At the PET-OMat-S (machine-learned potential) level, Ti4GeC2P [P-6m2, #187] shows a volume per atom of 13.0 Å³/atom.

According to DFT (PBEsol), cesium gold selenide (CsAuSe2) [P4/mbm, #127] has an E_form of -0.60 eV per atom.

At the PBEsol+SOC level, Ca2Eu2As2O [I4/mmm, #139] (superlattice, 1/1 stacking) shows a DOS within ~0.4 eV of E_F of 1.575 states/eV per atom, a maximum atom-resolved spin moment of 6.563 μ_B and a maximum on-site orbital magnetic moment (absolute value) of 0.278 μ_B.

At the r2SCAN meta-GGA level, VMnCr intermetallic [Cmme, #67] (superlattice, 2/2 stacking) shows a DOS within ~0.4 eV of E_F of 0.801 states/eV per atom.

According to r2SCAN meta-GGA, AlB2-type MgB2 [P6/mmm, #191] has an E_form of -0.19 eV per atom. When it is measured, the formation enthalpy is -55.66 kJ/mol, or -0.1923 eV/atom (calorimetry).

According to r2SCAN meta-GGA, Fe2Pt2NiAuCu2 [P-4m2] (2 + 2 superlattice) has a DOS within ~0.4 eV of E_F of 0.442 states/eV per atom, a spin polarisation in the vicinity of the Fermi level of -46.66 % and a maximum atom-resolved spin moment of 3.374 μ_B.

According to r2SCAN0, Ba4Sb2Sn2AsP [Pm, #6] (superlattice, 1/1 stacking) has a calculated VBM–CBM gap of 0.96 eV.

According to DFT (PBEsol), NbTaCo3Ir intermetallic [R3m, #160] has a calculated VBM–CBM gap of 0.00 eV.

According to PBEsol+DMFT, Hf2Ti2Fe3Ir intermetallic [P4mm, #99] (superlattice, 2/2 stacking) has a largest paramagnetic-state d-shell local moment at long times of 0.435 μ_B, a max. d-shell μ_inst of 1.719 μ_B and a quasiparticle mass renormalization of 1.468.

At the GAM level, FeNiPd3Au intermetallic [Pmmm, #47] (superlattice, 1/1 stacking) (remark: doubtful: it includes the strain energy of another functional's geometry) shows an E_form of 0.00 eV per atom.

According to r2SCAN meta-GGA, Mg2STe [I-42d, #122] has a volume per atom of 27.6 Å³/atom.

According to MACE-MPA-0 (machine-learned potential), VIrNiSi3 [R3m] has an E_form of -0.42 eV per atom.